DFT results

Task: estimate the r²SCAN result for Fe₄CoB₂P (I4/mcm).
Answer: maximum local magnetic moment 2.12 μ_B, net magnetization 1.44 T, absolute DOS spin polarization at EF 54 % and lowest energy among non-FM spin configurations, referenced to FM 6 meV per magnetic atom
Experiment gives Fe4CoB2P (alloy, tetragonal Cr5B3 type, I4/mcm) a saturation moment per atom of 0.8387 μB (5 K, SQUID magnetometry).

Q: What does r²SCAN give for Cs₃PrN₂ (P4̄2₁m)?
A: The mass density is 2.58 g cm⁻³, the energy above the lowest-energy combination of other phases is 60 meV/atom and the Fermi-level density of states is 0.60 per eV per atom.

Task: estimate the r2SCAN+U result for NiIrSbO₆ (P4₂nm).
Answer: cell volume per atom 10.8 Å³/atom

Task: estimate the r2SCAN+rVV10 result for ZrWMoO₇ (P1̄).
Answer: calculated energy band gap 0.00 eV

Task: estimate the r2SCAN+rVV10 result for TiCu₃P₂ (Pmc2₁).
Answer: net spin moment 0.00 Bohr magnetons per atom

Task: estimate the r²SCAN result for Ti₂MnFeRuCu (P4mm) (remark: the magnetic order is undecided).
Answer: net spin moment 0.00 Bohr magnetons per atom

Q: What does r²SCAN give for BaZn₄O₅ (P2₁)?
A: The calculated energy band gap is 1.81 eV.

Q: What does r²SCAN give for PtSi₃ (Im3̄)?
A: The mass density is 6.38 g cm⁻³, the energy above the lowest-energy combination of other phases is 205 meV/atom, the cohesive energy Ec is 5.06 eV per atom and the Fermi-level density of states is 0.54 per eV per atom.